Simulation summary

Experiment gives YB2 (P6/mmm) a = 3.3 Å (AlB2 type). When AlB2-type YB2 in P6/mmm is calculated with DFT-PBE, the length of lattice vector a is 3.295 Å and the lattice constant c is 3.855 Å.

We ran DFT-PBEsol on HfTiSO in P3m1 and found that its length of lattice vector a is 3.090 Å and its lattice constant c is 6.279 Å.

As measured, NaI (Fm-3m) has a = 6.47 Å (298 K) and a density of 3.67 g/cm³. When rock-salt sodium iodide is calculated with DFT-PBEsol, the length of lattice vector a is 6.403 Å, the density ρ is 3.792 g/cc, the mean NN distance is 3.202 Å and the avg. distance from Na to its 6 NNs is 3.202 Å.

When Ge on the Sb site (Ge_{Sb}) in In₃As₂Sb in I4̄m2 (site fraction 1/5) is calculated with DFT-PBE, the length of lattice vector a is 4.442 Å, the lattice constant c is 19.13 Å, the average of the 4 shortest interatomic distances from the doping site is 2.661 Å and the lattice volume change on a per-atom basis is -1.375 %.

When SnGe2SeTe2 in Cm is calculated with DFT-r2SCAN, the length of lattice vector a is 7.864 Å, the lattice parameter b is 4.205 Å and the lattice constant c is 10.31 Å.

We ran rev-vdW-DF2 on Al on the Sn site (Al_{Sn}) in alpha-tin(II) selenide (6.25% Al substitution) and found that its length of lattice vector a is 11.90 Å, its lattice parameter b is 4.188 Å, its lattice constant c is 4.345 Å, its average of the 3 shortest interatomic distances from the doping site is 2.444 Å and its lattice volume change on a per-atom basis is -1.051 %.

When ordered In₀.₇₅Ga₀.₂₅Te in I4̄2m is calculated with DFT-PBEsol, the length of lattice vector a is 8.293 Å, the lattice constant c is 6.880 Å, the density ρ is 6.489 g/cc, the mean NN distance is 2.880 Å and the minimum distance between any two atoms is 2.671 Å.

We ran DFT (LDA) on Cu₂NI in I4̄m2 and found that its length of lattice vector a is 3.534 Å, its lattice constant c is 11.91 Å, its density ρ is 5.983 g/cc, its mean NN distance is 2.003 Å and its minimum distance between any two atoms is 1.812 Å.

When Ga substituting for Fe in FePtPdNi in Pmmm (25% Ga) is calculated with DFT-PBEsol, the length of lattice vector a is 3.595 Å, the lattice parameter b is 3.812 Å, the lattice constant c is 3.829 Å, the average of the 12 shortest interatomic distances from the doping site is 2.669 Å and the lattice volume change on a per-atom basis is 0.534 %.

Experiment gives Ca2SnGe2 (P4/mbm) a = 7.486, c = 4.456 Å (diffraction structure refinement). We ran DFT-r2SCAN on Ca2SnGe2 in P4/mbm and found that its length of lattice vector a is 7.409 Å and its lattice constant c is 4.470 Å.

We ran DFT-PBE on Al substituting for Hg in CdHgTe2 in P-4m2 (12.5% Al) and found that its length of lattice vector a is 4.696 Å, its lattice constant c is 6.613 Å, its average of the 4 shortest interatomic distances from the doping site is 2.692 Å and its lattice volume change on a per-atom basis is -0.357 %.

We ran DFT-PBE on ordered PbSe₀.₅Te₀.₅ in R3̄m and found that its length of lattice vector a is 4.519 Å, its lattice constant c is 22.14 Å, its density ρ is 7.900 g/cc, its mean NN distance is 3.163 Å and its minimum distance between any two atoms is 3.129 Å.

When Ga on the Mg site (Ga_{Mg}) in SrMg₂FeH₈ in P3̄m1 (site fraction 1/6) is calculated with DFT-PBE, the length of lattice vector a is 4.444 Å, the lattice constant c is 6.641 Å, the average distance from the dopant site to its nearest neighbor is 1.737 Å and the lattice volume change on a per-atom basis is -0.972 %.

We ran rev-vdW-DF2 on ordered GeS₀.₅Se₀.₅ in Pmc2₁ and found that its length of lattice vector a is 3.787 Å, its lattice parameter b is 4.352 Å, its lattice constant c is 10.78 Å, its density ρ is 4.794 g/cc, its mean NN distance is 2.487 Å and its mean interlayer distance is 5.388 Å.

We ran DFT-PBEsol on Pb on the In site (Pb_{In}) (site 1 of 4) in ordered InP₀.₇₅As₀.₂₅ in P1 (site fraction 1/16) and found that its length of lattice vector a is 4.208 Å, its lattice parameter b is 7.303 Å, its lattice constant c is 7.303 Å, its average of the 4 shortest interatomic distances from the doping site is 2.718 Å and its lattice volume change on a per-atom basis is 1.602 %.

We ran DFT-PBEsol on Ag3Zn3CdSn in Pmm2 and found that its length of lattice vector a is 3.096 Å, its lattice parameter b is 8.460 Å and its lattice constant c is 5.445 Å.

When ordered Sn₀.₁₂₅Ge₀.₁₂₅Si₀.₇₅ in P4̄2m is calculated with DFT-PBE, the length of lattice vector a is 5.645 Å and the lattice constant c is 5.653 Å.

In experiments on TiSi2 (Cmcm), a = 3.55, b = 13.49, c = 3.55 Å (film, X-ray diffraction, on the paper's own axes). We ran DFT-PBEsol on C49 titanium disilicide and found that its length of lattice vector a is 3.517 Å, its lattice parameter b is 13.35 Å and its lattice constant c is 3.556 Å.

When cobalt disilicide in R3̄m (-2.25% biaxial strain in the (111) plane) is calculated with DFT-PBEsol, the length of lattice vector a is 3.672 Å and the lattice constant c is 9.392 Å.

When ordered Mg₀.₅Cd₀.₅S in I4̄2d is calculated with DFT-r2SCAN, the length of lattice vector a is 5.764 Å and the lattice constant c is 11.54 Å.

When TaNbO₅ in Pm is calculated with DFT-PBEsol, the length of lattice vector a is 3.841 Å, the lattice parameter b is 3.855 Å and the lattice constant c is 6.773 Å.

We ran DFT-PBEsol on ZnPbNP in P3m1 and found that its length of lattice vector a is 3.770 Å, its lattice constant c is 6.109 Å, its density ρ is 7.015 g/cc, its mean NN distance is 2.162 Å and its minimum distance between any two atoms is 2.025 Å.

When Zr on the Ta site (Zr_{Ta}) (next to 3 C) in Ta₄CN in P3̄m1 (site fraction 1/16) is calculated with DFT-PBEsol, the length of lattice vector a is 3.103 Å, the lattice constant c is 9.766 Å, the average of the 3 shortest interatomic distances from the doping site is 2.247 Å and the lattice volume change on a per-atom basis is 1.189 %.

When Au on the Cd site (Au_{Cd}) in CdHgSTe in Pmm2 (25% Au doping, +2% biaxial strain in the (001) plane ({001} in the parent tetragonal cell)) is calculated with DFT-PBE, the length of lattice vector a is 4.550 Å, the lattice parameter b is 4.560 Å, the lattice constant c is 6.000 Å, the average of the 4 shortest interatomic distances from the doping site is 2.640 Å and the lattice volume change on a per-atom basis is -1.779 %.

When Si₃CGe₂ in P3m1 is calculated with DFT (LDA), the length of lattice vector a is 3.611 Å and the lattice constant c is 9.030 Å.

Measurements on RbNbO3 (Amm2) find a = 3.991, b = 5.822, c = 5.864 Å (300 K, diffraction, on the paper's own axes). When orthorhombic perovskite rubidium niobate is calculated with DFT-r2SCAN, the length of lattice vector a is 3.985 Å, the lattice parameter b is 5.860 Å and the lattice constant c is 5.901 Å.

We ran DFT-PBE on Pd substituting for Ru in Ru2IrAg in Pmmm (6.25% Pd) and found that its length of lattice vector a is 2.725 Å, its lattice parameter b is 3.890 Å, its lattice constant c is 5.647 Å, its average of the 12 shortest interatomic distances from the doping site is 2.795 Å and its lattice volume change on a per-atom basis is 0.211 %.

In experiments on Al (Fm-3m), a = 4.05 Å and the density is 2690 kg/m³ (fcc). We ran DFT-PBEsol on aluminium and found that its length of lattice vector a is 4.019 Å, its density ρ is 2.761 g/cc, its mean NN distance is 2.842 Å and its minimum distance between any two atoms is 2.842 Å.

As measured, NaH (Fm-3m) has a = 4.89 Å (rock salt) and a density of 1.396 g/cm³ (rock-salt). When sodium hydride in Fm3̄m is calculated with DFT-PBEsol, the length of lattice vector a is 4.791 Å, the density ρ is 1.450 g/cc, the mean NN distance is 2.395 Å and the avg. distance from Na to its 6 NNs is 2.395 Å.

We ran DFT-r2SCAN on Ge on the In site (Ge_{In}) (site 2 of 2) in In₂AlSb₃ in P3m1 (12.5% Ge substitution) and found that its length of lattice vector a is 4.548 Å, its lattice constant c is 11.08 Å, its average of the 4 shortest interatomic distances from the doping site is 2.736 Å and its lattice volume change on a per-atom basis is -0.459 %.

We ran DFT-r2SCAN on F on the O site (F_{O}) (5-fold site) in Ti₄O₅ in I4/m (site fraction 1/20) and found that its length of lattice vector a is 6.651 Å, its lattice constant c is 4.122 Å, its average of the 5 shortest interatomic distances from the doping site is 2.287 Å and its lattice volume change on a per-atom basis is 1.156 %.

We ran DFT-PBE on Zr on the Y site (Zr_{Y}) in M'-type yttrium orthotantalate (site fraction 1/4) and found that its length of lattice vector a is 5.105 Å, its lattice parameter b is 5.486 Å, its lattice constant c is 5.287 Å, its average of the 8 shortest interatomic distances from the doping site is 2.294 Å and its lattice volume change on a per-atom basis is -2.079 %.